Calculated properties

compound	space group	case	functional	remark	result	lab value
hexagonal Sc$_3$GaO(10$\bar{1}$0) surface	P6$_3$/mmc	21.0 Å film	HSEsol	-	work function 4.00 eV	-
hexagonal Pt$_2$Sn$_3$	P6$_3$/mmc	Sc on the Pt site, 8.33% Sc	DFT-r2SCAN	doubtful: differences from other cells or methods may come from unequal k-meshes, smearings or other settings	density of states within about 0.4 eV of the Fermi level 0.348 states/eV per atom	-
Fe2CoSn3	Cmmm	-	DFT-PBEsol	-	calculated band gap 0.00 eV	-
tetragonal Pt$_8$Cu	I4/mmm	-	DFT-HSE06	-	bulk modulus 262 GPa	-
cubic CrRh$_7$	Fm$\bar{3}$m	Mo on the Cr site, 1 in 4	DFT-r2SCAN	-	lattice constant a 7.602 Å; mean distance from the doped site to its 12 nearest neighbours 2.681 Å; change in volume per atom 0.480 %	-
monoclinic ordered Ti$_4$Al$_{1.5}$Ga$_{1.5}$	C2/m	-	DFT-r2SCAN	-	volume 15.8 Å³ per atom	-
rhombohedral RuPt	R$\bar{3}$m	-	MS-PBEl	-	density of states within about 0.2 eV of the Fermi level 1.358 states/eV per atom; mean Fermi velocity 4.369 10⁵ m/s	-
AlB2-type ScB2	P6/mmm	-	vdW-DF3-opt1	-	density of states within about 0.4 eV of the Fermi level 0.301 states/eV per atom	-
tetragonal Zr$_2$Pt$_9$Sn	P4/mmm	Ni on the Pt site (site 2 of 4), 1 in 18	BEEF-vdW	-	density of states within about 0.4 eV of the Fermi level 0.253 states/eV per atom	-
TlCO2H	-	(001) film, about 9 Å thick	DFT-r2SCAN	-	electron affinity 3.11 eV	-
stannite CZTSe	-	Pt on the Sn site, 1 in 4	DFT-HSE06	-	calculated gap between filled and empty levels 0.000 eV	-
tetragonal MoPt$_6$Pd	P4/mmm	-	DFT-r2SCAN	-	density of states within about 0.4 eV of the Fermi level 0.981 states/eV per atom	-
tetragonal IrB (iridium monoboride)	P4/nmm	(100) surface, 4.3 Å film	r²SCAN+SOC	-	surface energy 2.45 J/m²	-
ZrSi2-type hafnium digermanide(100) surface	-	3.8 Å film	DFT-PBEsol	-	surface energy 1.73 J/m²	-
Fr2NaAsBr6	Fm-3m	neutral Fr vacancy, 40-atom cell	optPBE-vdW	doubtful: the moment doesn't fit the electron count, so bands are partly filled on this k-mesh	net spin moment of the cell 0.887 μB; largest spin moment on one atom 0.026 μB	-
tetragonal FeIr$_2$Rh(100) surface	I$\bar{4}$m2	5.6 Å film	BEEF-vdW	-	calculated band gap 0.00 eV	-
MgPd3O6	Cmmm	Cu substituting for Pd (6-fold site), 1 in 12	r²SCAN+D3(BJ)-ATM	doubtful: it includes the strain energy of another functional's geometry	substitution energy 0.68 eV	-
monoclinic Pb$_3$S$_2$Se	P2$_1$/m	-	HSE12s	-	calculated smallest direct gap 0.786 eV	-
monoclinic AlVO$_4$ (aluminum vanadate)	P2/c	neutral Li at an interstitial site, 24-atom cell	PBEsol+DMFT	-	largest lasting moment of a d shell in the paramagnet 0.974 μB; largest instantaneous moment of a d shell 1.598 μB	-
BaPt2AsSb	P21/m	(010) surface, 9.3 Å film	WC	doubtful: it includes the strain energy of another functional's geometry	surface energy 0.83 J/m²	-
alpha-strontium metatantalate	-	Ca on the Sr site, 1 in 4	DFT-HSE06	-	calculated widest gap near the Fermi level 4.903 eV; calculated gap between filled and empty levels 4.903 eV	undoped SrTa2O6 (Pnma): band gap = 4.4 eV (powder, diffuse-reflection absorption spectroscopy)
SnGeSb4Te8	-	sheet	DFT-r2SCAN	-	electron affinity 4.20 eV	-
Mg5AgIn4	P4/mmm	neutral In vacancy (site 2 of 2), 40-atom cell, from the pure elements	DFT-PBEsol	doubtful	defect formation energy 0.85 eV	-
orthorhombic ordered Sc$_{0.875}$Al$_{0.125}$N	Pmmm	neutral Sc-site vacancy (site 4 of 4), 32-atom cell	AM05	-	calculated widest gap near the Fermi level 0.405 eV; calculated gap between filled and empty levels 0.000 eV	-
WO3	P-421m	Bi substituting for W, 25% Bi	DFT (LDA)	doubtful	net spin moment of the cell 0.233 μB; largest spin moment on one atom 0.035 μB	-
monoclinic ordered Sc$_{0.5}$Al$_{0.25}$In$_{0.25}$N	Pm	-	DFT-r2SCAN	-	calculated band gap 2.82 eV	-
tetragonal ordered CuIn$_{0.5}$Al$_{0.5}$Te$_2$(100) surface	I$\bar{4}$	9.1 Å film	PBEsol+D3(BJ)	-	electron affinity 3.71 eV	-
cubic Ca$_3$Cu$_4$Ga$_4$(100) surface	I$\bar{4}$3m	11.2 Å film	DFT-r2SCAN	-	mean distance to the nearest neighbour 2.548 Å; distance between the film's outermost nuclei 10.18 Å; shortest distance between two atoms 2.309 Å	-
rhombohedral Ti$_2$Hf$_3$C$_3$N$_2$	R3m	neutral C-site vacancy (site 3 of 3), 40-atom cell, from the pure elements	r²SCAN+SOC	doubtful: it includes the strain energy of another functional's geometry	defect formation energy 1.87 eV	-
tetragonal La$_3$GeN	P4/mbm	-	DFT-PBEsol	-	density of states within about 0.2 eV of the Fermi level 0.708 states/eV per atom; shear modulus (Hill average) 33.79 GPa; Young's modulus (Hill average) 88.61 GPa; elastic constant C11 115.9 GPa; elastic constant C12 54.87 GPa; elastic constant C13 58.58 GPa	-
GeSi3	Pmmn	-	DFT-HSE06	-	calculated smallest direct gap 1.229 eV	-
Ba2CdB2O6	C2/m	(100) surface, 4.2 Å film	mBEEF	-	ionization potential 4.08 eV	-